Computed values

Crystal	Space group	Case	Method	Result	experimental value
O1 Ti3 Zn3	No. 227	-	r2SCAN meta-GGA	E_form -1.03 eV atom⁻¹	-
Cu1 O3 Ta1	No. 12	-	DD-r2SCANH with spin-orbit coupling	computed bandgap 3.38 eV	Cu1 O3 Ta1 (R-3c): band gap 2.23 eV (powder, diffuse reflectance)
ReNi7	Fm-3m	(110) surface	r2SCAN meta-GGA	surface energy 2.63 J m-2	-
vacancy-ordered double perovskite Rb2SnCl6	No. 225	-	r2SCAN meta-GGA	density 3.16 g cm⁻³; E_hull (compound itself excluded from the hull) -143 meV/atom; atomisation energy per atom 3.15 eV atom⁻¹	-